LAK run on tetragonal Na2TiMoO6 in P4/mmm, #123 finished: electronic density of states near the Fermi level (within about 0.2 eV) = 0.077 states/eV per atom
PET-MAD-S 1.6 (machine-learned potential) run on tetragonal KAgPbN2 in P-4m2, #115 finished: V/N = 21.7 Å³/atom
MACE-MPA-0 (machine-learned potential) run on rhombohedral Ti4C3N in R-3m, #166 finished: V/N = 10.0 Å³/atom
DFT-r2SCAN run on orthorhombic aluminum tantalate in Cmc21, #36 finished: V/N = 11.9 Å³/atom [experimental value: AlTaO4 (C2/m): volume 11.73 Å³/atom (diffraction)]
DFT-PBE run on tetragonal TiFe15Al4 in P4/mmm, #123 finished: total magnetic moment per atom = 1.64 μB per atom
DFT-PBEsol run on orthorhombic europium(II) hydride in Pnma, #62 finished: total magnetic moment per atom = 2.33 μB per atom
MACE-MPA-0+D3(BJ) (machine-learned potential) run on monoclinic ordered Cd0.25Zn0.75O in Cm, #8, P1 order with 46% unlike pairs finished: ΔE_f = -1.45 eV per atom
DFT-PBEsol run on orthorhombic lanthanum lutetium oxide finished: calculated min. direct gap = 4.157 eV [experimental value: optical gap 5.6 eV (perovskite)]
rev-vdW-DF2 run on monoclinic ordered GeS0.25Se0.75 in Pm, #6 finished: V/N = 23.0 Å³/atom
DFT-PBEsol run on tetragonal TlGaAs2 in P4/mmm, #123 finished: density ρ = 7.993 g cm⁻³, average nearest-neighbor distance = 2.770 Å, a-axis lattice constant = 3.619 Å, lattice parameter c = 6.724 Å, avg. NN distance at the As site (13 neighbors) = 3.201 Å
DFT-PBEsol run on triclinic Hf3Ge3Si6N16 in P1, #1 finished: V/N = 12.3 Å³/atom
DFT-PBEsol run on rock-salt TiN in Fm-3m (remark: without LO-TO splitting) finished: highest-frequency Γ mode without LO–TO splitting = 534 cm⁻¹